Formula & Symmetry & System & Functional & Volume [Å³ per atom] & expt. \\
\hline
half-Heusler ScPtSb & F-43m & - & r2SCAN+rVV10 & 21.1 & - \\
Tb2Sc2Ge2H3 & I4/mmm & - & DFT (r2SCAN) & 15.6 & - \\
InGaS2 & R3m & - & r2SCAN+rVV10 & 23.9 & - \\
CaZnGaSi5As2 & P-3m1 & - & DFT (r2SCAN) & 21.0 & - \\
Hg4Ga2Te6IBr & P1 & - & r2SCAN+rVV10 & 33.6 & - \\
CaSn3 & Pm-3m & - & DFT (r2SCAN) & 26.6 & volume 26.49 Å³/atom (diffraction) \\
CdBi2 & Pa-3 & - & r2SCAN+rVV10 & 30.9 & - \\
LiAlSiS4 & P-42c & - & r2SCAN+rVV10 & 25.7 & - \\
GaAl2N3 & Pnnm & - & DFT (r2SCAN) & 10.9 & - \\
Ti2RuRh & Fm-3m & - & DFT-PBEsol & 14.3 & - \\
half-Heusler ThRhSb & - & - & DFT (r2SCAN) & 25.1 & - \\
AIS & P3m1 & - & DFT (r2SCAN) & 21.7 & AgInS2 (R-3m): volume 19.76 Å³/atom (diffraction) \\
SrPtGe & P213 & - & DFT (r2SCAN) & 24.2 & - \\
MoBO3 & P63/mmc & - & hybrid DFT (HSE06) & 12.5 & - \\
Gd3CuO6 & P-1 & - & r2SCAN+U & 13.4 & - \\
Mn2CoNi & Fm-3m & - & DFT (r2SCAN) & 12.0 & - \\
Li4CaGe4 & Cmmm & nonmagnetic calculation & DFT (r2SCAN) & 19.1 & - \\
V3BC2 & Cmcm & - & DFT (r2SCAN) & 9.0 & - \\
Cd3Sn & P63/mmc & - & r2SCAN+rVV10 & 23.1 & - \\
Hf3In2P2 & R-3m & - & DFT (r2SCAN) & 21.0 & - \\
Cs5SiBiAs2 & P21/m & - & DFT (r2SCAN) & 43.2 & - \\
GaAl2Sb3 & I-4m2 & - & r2SCAN+rVV10 & 28.9 & - \\
MgAl2Te4 & I-42m & - & r2SCAN+rVV10 & 31.9 & - \\
Ge24Se5 & Imm2 & - & DFT (r2SCAN) & 25.9 & - \\